Calculated properties

According to DFT-PBE, CuFeSe2 (P-42m) has a formation energy from the elements of -0.29 eV per atom.
At the PBE0 level, L12 ZrRh3 shows a formation energy from the elements of -0.92 eV per atom.
At the BEEF-vdW level, cubic Laves phase YFe2 shows a formation energy from the elements of -0.08 eV per atom.
Measurements on TiB2 (P6/mmm) find a formation enthalpy of -323.84 kJ/mol, or -1.1188 eV/atom (AlB2 type, 298 K). According to MS2, hexagonal TiB2 has a formation energy from the elements of -1.07 eV per atom.
As measured, OsSb2 (Pnnm) has a formation enthalpy of -0.0767 eV/atom (powder, high-temperature direct synthesis calorimetry). At the vdW-DF2 level, OsSb2 (Pnnm) shows a formation energy from the elements of 0.15 eV per atom.
According to r2SCAN+D4, spinel Sn3N4 has a formation energy from the elements of 0.00 eV per atom.
When Sb2S3 (Pnma) is measured, the formation enthalpy is -157.7 kJ/mol, or -0.3269 eV/atom (298 K). According to vdW-DF3-opt2, stibnite Sb2S3 has a formation energy from the elements of -0.32 eV per atom.
According to rVV10, HfAu2 (I4/mmm) has a formation energy from the elements of -0.54 eV per atom.